{"compound": "InCo2Ce2", "space_group": "P4/mbm", "method": "r²SCAN", "volume [Å³/atom]": 20.1}
{"compound": "Pt3CoHg2Se6", "space_group": "P-3m1", "method": "r²SCAN", "volume [Å³/atom]": 20.7}
{"compound": "MoMnMgO4", "space_group": "Imm2", "method": "r²SCAN", "magnetic moment per atom [μB/atom]": 0.00}
{"compound": "Ni5CaAs3", "space_group": "Cmcm", "method": "r²SCAN", "volume [Å³/atom]": 14.5}
{"compound": "RhMoP", "space_group": "P-62m", "method": "r²SCAN", "formation energy [eV atom⁻¹]": -0.62}
{"compound": "MgI2", "space_group": "Pbcn", "experimental value": "MgI2 (P-3m1): volume 34.18 Å³/atom (150 K, diffraction)", "method": "r2SCAN+rVV10", "volume [Å³/atom]": 33.4}
{"compound": "TiNiO3", "space_group": "P1", "method": "r2SCAN+U", "computed VBM–CBM gap [eV]": 2.73}
{"compound": "LiVO2F2", "space_group": "I41md", "method": "HSE06", "computed direct gap E_g^dir [eV]": 4.69}
{"compound": "Tl2BaSnSe4", "space_group": "I-42m", "method": "HSE06", "computed VBM–CBM gap [eV]": 1.36}
{"compound": "Ga2CaAs2", "space_group": "R-3m", "method": "HSEsol", "volume [Å³/atom]": 22.4}
{"compound": "wurtzite-derived BeSiN2", "method": "the Wannier-Mott model (on r2SCAN's masses and permittivity)", "E_b (Wannier-Mott) [eV]": 0.310, "exciton radius in the hydrogenic Wannier-Mott model [Å]": 5.4}
{"compound": "Al2Ru2La", "space_group": "I4/mmm", "method": "r²SCAN", "formation energy [eV atom⁻¹]": -0.50}
{"compound": "TiLi2SiO5", "space_group": "P-1", "method": "r²SCAN", "crystal density [g cm⁻³]": 2.95, "atomisation energy per atom [eV atom⁻¹]": 5.86}
{"compound": "Fe3Ba3O7", "space_group": "C2/c", "method": "r²SCAN", "magnetic moment per atom [μB/atom]": 0.00}
{"compound": "LaPt2Pb", "space_group": "P63/mmc", "method": "r²SCAN", "shear modulus of elasticity [GPa]": 27, "elastic modulus (E) [GPa]": 76}
{"compound": "AgKC2O5", "space_group": "P1", "method": "r²SCAN", "volume [Å³/atom]": 13.6}
{"compound": "PbLa4I5", "space_group": "C2/m", "method": "r²SCAN", "crystal density [g cm⁻³]": 5.62, "formation energy with respect to competing phases [meV atom⁻¹]": 14, "atomisation energy per atom [eV atom⁻¹]": 3.92, "electronic DOS g(E_F) [per eV per atom]": 0.56}
{"compound": "Co3S4", "space_group": "P-3m1", "method": "r²SCAN", "largest atom-resolved magnetic moment [μB]": 1.74, "magnetisation μ_0M [T]": 0.00, "magnitude of the spin polarization at the Fermi level [%]": 0.0, "energy of the lowest non-ferromagnetic order relative to the ferromagnetic state [meV per magnetic atom]": -149}
{"compound": "ZrOsSi", "space_group": "P-62m", "method": "r²SCAN", "volume [Å³/atom]": 15.9}
{"compound": "HfMgH6", "space_group": "R3", "method": "r²SCAN", "crystal density [g cm⁻³]": 6.37, "formation energy with respect to competing phases [meV atom⁻¹]": 93, "atomisation energy per atom [eV atom⁻¹]": 2.97}
{"compound": "BeLiN", "space_group": "P2_1/c", "method": "r²SCAN", "shear modulus of elasticity [GPa]": 82.4, "elastic modulus (E) [GPa]": 197}
{"compound": "W2ScCuO8", "space_group": "P-1", "method": "r²SCAN", "magnetic moment per atom [μB/atom]": 0.00}
{"compound": "TiKTe", "space_group": "P4/nmm", "method": "r2SCAN+rVV10", "crystal density [g cm⁻³]": 3.51, "formation energy with respect to competing phases [meV atom⁻¹]": 207, "atomisation energy per atom [eV atom⁻¹]": 3.47}
{"compound": "AlB2-type VB2", "experimental value": "density 5.07 g/cm³ (hexagonal, theoretical (X-ray) density), cohesive energy 6.43 eV per atom (hexagonal, atomization energy from thermochemical data at 298 K)", "method": "r²SCAN", "crystal density [g cm⁻³]": 5.18, "formation energy with respect to competing phases [meV atom⁻¹]": -68, "atomisation energy per atom [eV atom⁻¹]": 6.46, "electronic DOS g(E_F) [per eV per atom]": 0.39}
{"compound": "RhNa3H4", "space_group": "Immm", "method": "HSE06", "computed VBM–CBM gap [eV]": 0.11}
{"compound": "AlYSi", "space_group": "I4_1md", "experimental value": "AlYSi (Cmcm): volume 19.57 Å³/atom (diffraction)", "method": "r²SCAN", "volume [Å³/atom]": 20.3}
{"compound": "PdLi3Ge", "space_group": "P6_3mc", "method": "r2SCAN+rVV10", "formation energy [eV atom⁻¹]": -0.44}
{"compound": "Li3As", "space_group": "P6_3/mmc", "method": "derived from r2SCAN and from AFQMC on cohesion (with the RPA's size correction)", "volume-normalised AFQMC cohesive energy [eV/Å³]": 0.175}
{"compound": "InO3H3", "space_group": "Cc", "method": "r2SCAN+rVV10", "formation energy with respect to competing phases [meV atom⁻¹]": 20}
{"compound": "LiVS2", "space_group": "P-3m1", "method": "r²SCAN", "crystal density [g cm⁻³]": 3.21, "formation energy with respect to competing phases [meV atom⁻¹]": -29, "atomisation energy per atom [eV atom⁻¹]": 4.41, "electronic DOS g(E_F) [per eV per atom]": 0.11}
{"compound": "Nb2F9", "space_group": "C2", "method": "r²SCAN", "computed direct gap E_g^dir [eV]": 1.07}
{"compound": "ScBiCaBaO6", "space_group": "F-43m", "method": "r²SCAN", "formation energy [eV atom⁻¹]": -2.57}